Calculated properties

compound & symmetry & system & method & remark & result & measured \\
\hline
tetragonal SnGe$_{2}$N$_{4}$ & I$\bar{4}$2d, tetragonal & point defect Sn$_{Ge}^{×}$, relative to the pure elements, supercell of 28 atoms & DFT (PBEsol) & - & E$_{f}$ 0.92 eV & - \\
hexagonal Nb$_{2}$PdAl$_{3}$ intermetallic & P6$_{3}$/mmc, hexagonal & point defect Hf$_{Nb}$, 1/12 substitution & DFT-LDA & - & mean density of states in a window of roughly ±0.4 eV centred on E$_{F}$ 0.510 states/eV per atom & - \\
CaRuRhC2 & I-4m2 & (100) surface, 14.8 Å film & rev-vdW-DF2 & doubtful: it includes the strain energy of another functional's geometry & specific surface energy 1.68 J/m2 & - \\
rhombohedral ZrS$_{2}$ (zirconium sulfide) & R$\bar{3}$m, rhombohedral & two-dimensional (2D) nanosheet, 2-layer & HSE06+BSE & - & E$_{B}$ of the lowest-lying direct exciton 0.454 eV; lowest dipole-allowed exciton energy 2.053 eV & - \\
rhombohedral MoCu$_{5}$ intermetallic & R$\bar{3}$c, rhombohedral & point defect V$_{Cu}^{×}$ (next to 10 Cu and 2 Mo), 36 atoms per supercell & DFT (PBEsol) & - & mean density of states in a window of roughly ±0.4 eV centred on E$_{F}$ 0.791 states/eV per atom & - \\
Hf2Nb2Ti3C7 & R-3m & - & DFT (r2SCAN) & - & unit-cell parameter a 3.163 Å; lattice constant c 54.02 Å & - \\
orthorhombic SrZn$_{2}$GaGe (strontium zinc gallium germanide) & Fmm2, orthorhombic & - & DFT (PBEsol) & - & mean density of states in a window of roughly ±0.4 eV centred on E$_{F}$ 0.240 states/eV per atom & - \\
tetragonal SrRu$_{2}$SiP & I4mm, tetragonal & - & hybrid DFT (HSE06) & - & mean density of states in a window of roughly ±0.4 eV centred on E$_{F}$ 0.332 states/eV per atom & - \\
tetragonal WO$_{3}$ & P4/ncc, tetragonal & point defect Ce$_{W}$, Ce doping level: 25% & hybrid DFT (HSE06) & doubtful: the moment doesn't fit the electron count, so bands are partly filled on this k-mesh & calculated widest band gap in the vicinity of the Fermi level 1.240 eV; calculated energy gap between occupied and unoccupied states 0.000 eV; net spin magnetisation per cell 1.778 μ_B; largest on-site spin moment 0.399 μ_B & undoped WO3 (P21/c): band gap = 2.7 eV (indirect) \\
IrCu3 & P63/mmc & neutral C interstitial, 24-atom cell & r2SCAN+SOC & - & mean density of states in a window of roughly ±0.4 eV centred on E$_{F}$ 0.662 states/eV per atom & - \\
tetragonal Mn$_{2}$GaGe (manganese gallium germanide) & I4mm, tetragonal & - & SCAN+rVV10 & - & mean density of states in a window of roughly ±0.2 eV centred on E$_{F}$ 0.509 states/eV per atom; Fermi-surface average of v$_{F}$ 5.336 10⁵ m/s; near-E$_{F}$ spin polarization -11.28 %; largest on-site spin moment 3.543 μ_B & - \\
cubic La$_{5}$Ru$_{3}$Ga$_{2}$ intermetallic & I2$_{1}$3, cubic & point defect Zn$_{Ga}$, 1/8 substitution & DFT (r2SCAN) & - & largest on-site spin moment 0.035 μ_B & - \\
monoclinic Ti$_{2}$GeO$_{6}$ & C2/c, monoclinic & - & DFT (r2SCAN) & doubtful & orientationally averaged effective hole mass (harmonic average) 8.167 m_e & - \\
cubic Hf$_{2}$Rh intermetallic & Fd$\bar{3}$m, cubic & point defect Zr$_{Hf}$ (6-fold site), 1/16 substitution & DFT (r2SCAN) & - & unit-cell parameter a 12.32 Å; avg. dopant–NN distance (6 neighbors) 2.794 Å; ΔV$_{atom}$/V$_{atom}$ 0.284 % & - \\
cubic SrIn$_{2}$O$_{4}$ (strontium indium oxide) & Fd$\bar{3}$m, cubic & - & SOGGA11 & - & cell volume per atom 15.9 Å3/atom & SrIn2O4 (Pnma): volume = 13.10 Å³/atom (diffraction) \\
orthorhombic La$_{2}$IrAu$_{3}$Al$_{4}$ intermetallic & C222, orthorhombic & point defect Ga$_{Au}$ (4-fold site), 1/9 substitution & SOGGA & doubtful: the average over energy may be far from the value at the Fermi level itself, and can even change the other way & mean density of states in a window of roughly ±0.4 eV centred on E$_{F}$ 0.563 states/eV per atom & - \\
HfPt$_{4}$S$_{2}$Se$_{8}$ & - & two-dimensional (2D) nanosheet & hybrid DFT (HSE06) & - & EA 4.33 eV & - \\
orthorhombic LaBi$_{2}$Sb$_{2}$ (lanthanum bismuth antimonide) & Cmcm, orthorhombic & (100) surface plane, thickness t = 4.5 Å & hybrid DFT (HSE06) & - & calculated E$_{gap}$ 0.00 eV & - \\
AuSnInSe3 & Cmcm & (010) surface, 13.9 Å film & GAM & - & ionization potential 4.90 eV & - \\
Ti2InN & R-3m & (11-20) surface, 9.2 Å film & r2SCAN+SOC & - & WF 3.65 eV & - \\
cubic Ti$_{6}$PdSn intermetallic & Pm$\bar{3}$, cubic & point defect V$_{Sn}^{×}$, relative to the pure elements, supercell of 32 atoms & r2SCAN+rVV10 & - & E$_{f}$ 4.30 eV & - \\
VCr5 & Cmmm & (010) surface, 18.0 Å film & DFT (r2SCAN) & - & calculated E$_{gap}$ 0.00 eV & - \\
triclinic BaAgF$_{5}$ (barium silver fluoride) & P$\bar{1}$, triclinic & point defect V$_{F}^{×}$ (site 3 of 5), 28 atoms per supercell & DFT (r2SCAN) & doubtful: a label or description may not fit the structure that was computed & largest on-site spin moment 0.571 μ_B & - \\
monoclinic FrRbK$_{2}$BrCl$_{3}$ & Pm, monoclinic & - & PET-MAD-S 1.6 (machine-learned potential) & - & cell volume per atom 37.5 Å3/atom & - \\
monoclinic Fe$_{2}$IrRh$_{6}$ intermetallic & C2/m, monoclinic & (001) surface plane, thickness t = 12.9 Å & DFT (r2SCAN) & - & WF 4.97 eV & - \\
tetragonal LaRhSiN & P4/nmm, tetragonal & (100) surface plane, thickness t = 7.9 Å & r2SCAN+SOC & - & specific surface energy 1.60 J/m2 & - \\
cubic Laves phase TiCo$_{2}$ & - & point defect Ba$_{Ti}$, 1/8 substitution & DFT (PBEsol) & - & mean density of states in a window of roughly ±0.4 eV centred on E$_{F}$ 1.353 states/eV per atom & - \\
FrTl2Cl3 & I4/mmm & - & DFT (r2SCAN) & - & formation enthalpy -1.47 eV atom⁻¹ & - \\
orthorhombic Ca$_{5}$Pd$_{2}$Ge (calcium palladium germanide) & Fmmm, orthorhombic & point defect V$_{Ca}^{×}$ (site 1 of 3), 32 atoms per supercell & r2SCAN+SOC & - & mean density of states in a window of roughly ±0.4 eV centred on E$_{F}$ 0.459 states/eV per atom & - \\
Hf3Ti4N7 & I4mm & Zr substituting for Ti (site 4 of 4), 12.5% Zr & DFT (r2SCAN) & - & mean density of states in a window of roughly ±0.4 eV centred on E$_{F}$ 0.384 states/eV per atom & - \\
rhombohedral Na$_{2}$AgSbBr$_{6}$ & R3, rhombohedral & point defect Na$_{i}^{×}$, relative to the pure elements, supercell of 30 atoms & SCAN & doubtful: it includes the strain energy of another functional's geometry & E$_{f}$ -0.88 eV & - \\
orthorhombic MnNi$_{5}$ intermetallic & Cmmm, orthorhombic & (010) surface plane, thickness t = 10.5 Å & hybrid DFT (HSE06) & - & mean density of states in a window of roughly ±0.2 eV centred on E$_{F}$ 0.266 states/eV per atom; near-E$_{F}$ spin polarization 4.25 %; largest on-site spin moment 3.853 μ_B & - \\